Computed values

Crystal	Symmetry	System	Functional	Remark	Result	experiment
orthorhombic Al$_{3}$Co$_{3}$Ti$_{2}$W	Amm2, no. 38	-	PET-OMat-S (machine-learned potential)	-	V/N 14 A^3/atom	-
cubic Pb$_{3}$Si$_{4}$Zn$_{5}$	P$\bar{4}$3m, no. 215	-	WC	-	enthalpy of formation 0.3 eV per atom	-
In3Al2P5	C2/m	(010) surface, 5.6 Å film	HSE06	-	calculated band gap 0.0 eV	In3Al2P5 (alloy, P63mc): band gap = 2.23 eV (nanostructure, 300 K, photoluminescence)
orthorhombic ordered Li$_{2}$BaAs$_{1.5}$P$_{0.5}$	Amm2, no. 38	-	r2SCAN	-	harmonic mean of the directional hole effective masses 0.418 m0; G$_{VRH}$ 37.35 GPa; isotropic Young's modulus in the Voigt–Reuss–Hill (VRH) scheme 86.58 GPa; maximum zone-centre phonon frequency ω$_{max}$ of the modelled cell 386.9 cm⁻¹; formation energy referenced to the I4/mmm phases of Li$_{2}$BaAs$_{2}$ and Li$_{2}$BaP$_{2}$ 4.398 meV per atom; ν (Hill average) 0.159	-
cubic CrIr$_{3}$	Pm$\bar{3}$m, no. 221	-	r2SCAN	-	DOS near E$_{F}$ (about ±0.4 eV) 0.688 states/eV per atom; spin polarisation near the Fermi level 36.15 %; highest spin moment of any atom 2.389 Bohr magnetons	-
tetragonal Br$_{5}$RbSn$_{2}$	I4/mcm, no. 140	-	PBEsol	-	V/N 31 A^3/atom	-
tetragonal Au$_{2}$Zr(110) surface	I4/mmm, no. 139	5.0 Å thin film	LDA	doubtful: it includes the strain energy of another functional's geometry	surface energy γ 1.7 J/m2	-
monoclinic Cu$_{3}$In$_{4}$Ni$_{5}$	P2/m, no. 10	-	r2SCAN-L	-	DOS near E$_{F}$ (about ±0.4 eV) 0.515 states/eV per atom	-
MoS2Cl3	P21/c	neutral Mo-on-Cl antisite (site 3 of 3), 24-atom cell	r2SCAN+D3(BJ)	-	average outward displacement of the defect's nearest neighbors 0.303 Å; largest host-atom relaxation distance 1.624 Å	-
LaInZnTe3	P21/m	-	PBEsol	without LO-TO splitting	highest Γ-point phonon frequency 181 cm⁻¹	-
triclinic BaBi$_{2}$F$_{12}$	P$\bar{1}$, no. 2	O incorporated on the F sublattice (site 4 of 6), substituted fraction x = 1/24	LDA	doubtful: the result may have an error that comes from the set-up or the analysis	calculated largest energy gap near the Fermi level 0.556 eV	-
YSc4Al3N8	R3m	As substituting for N (site 7 of 8), 3.12% As	PBEsol	-	calculated E$_{gap}$ (HOMO-LUMO) 0.000 eV	-